Calculated properties

Compound & Space group & System & expt. & Functional & Remark & Result \\
\hline
B2 LuAu & Pm$\bar{3}$m & -3% biaxial strain in the (111) plane & - & LDA & - & electronic density of states near the Fermi level (within about 0.2 eV) 0.493 states/eV per atom; ⟨v$_F$⟩ 6.901 10⁵ m/s \\
AgO$_4$I & I$\bar{4}$2m & - & - & HSE06@PBE & - & calculated smallest valence-to-conduction band gap at the same k-point 2.436 eV \\
K$_3$Mo$_2$O$_7$I & P6$_3$/mmc & - & - & PET-OMat-S (machine-learned potential) & - & elastic stiffness constant C$_{44}$ 3.81 GPa; VRH Poisson's ratio 0.352; polycrystalline longitudinal elastic wave velocity v$_l$ 3.078 km/s; shear sound speed (polycrystalline) 1.472 km/s; Debye temperature from elastic constants 179.1 K \\
zincblende indium antimonide & - & - & formation enthalpy -34.1 kJ/mol (298 K, tin solution calorimetry) & GGA-PBEsol & - & E$_f$ -0.08 eV atom⁻¹ \\
SrFeNSe2 & P4/mmm & - & - & GGA-PBE & - & electronic density of states near the Fermi level (within about 0.2 eV) 0.842 states/eV per atom; degree of spin polarisation around E$_F$ -35.76 %; highest spin magnetic moment among all atomic sites 1.377 Bohr magnetons \\
TiS$_2$ (titanium disulfide) & P$\bar{3}$m1 & -1.5% biaxial strain in the (0001) plane & unstrained TiS2 (CdI2 type, P-3m1): a = 3.41 Å, density 3.242 g/cm³ (single crystal, measured density) & PBE+D3(BJ) & - & unit-cell edge length a 3.307 Å; c-axis lattice parameter 5.545 Å; calculated density 3.542 g/cm^3; mean NN distance 2.397 Å; minimum first-shell coordination distance d$_{min}$ of S 2.397 Å; largest S–ligand distance in the first coordination shell 2.397 Å \\
Na$_3$RbF$_4$ & Imma & Imma order with 50% unlike pairs & - & LDA & doubtful: it includes the strain energy of another functional's geometry & E$_f$ -2.69 eV atom⁻¹ \\
AuVTe2 & P-3m1 & - & - & LDA & not the ground state & electronic density of states near the Fermi level (within about 0.4 eV) 0.894 states/eV per atom; highest spin magnetic moment among all atomic sites 2.063 Bohr magnetons \\